{"formula": "GaO3Sc", "sg": "C2/m", "xc": "MACE-MPA-0+D3(BJ) (machine-learned potential)", "cell volume per atom [Å³/atom]": 11}
{"formula": "cubic barium zirconate", "case": "8 GPa, relaxed from P4mm", "xc": "DFT (PBEsol)", "cell volume per atom [Å³/atom]": 14, "expt.": "BaZrO3 (Pm-3m) at ambient pressure: volume 14.73 Å³/atom (diffraction)"}
{"formula": "Al3B5N8", "sg": "Cm", "case": "ε_[100] = -2%, uniaxial", "xc": "r2SCAN meta-GGA", "cell volume per atom [Å³/atom]": 7}
{"formula": "HfP2S6", "sg": "Fdd2", "case": "-0.5% biaxial strain in the (001) plane", "xc": "PET-MAD-S 1.6 (machine-learned potential)", "cell volume per atom [Å³/atom]": 27}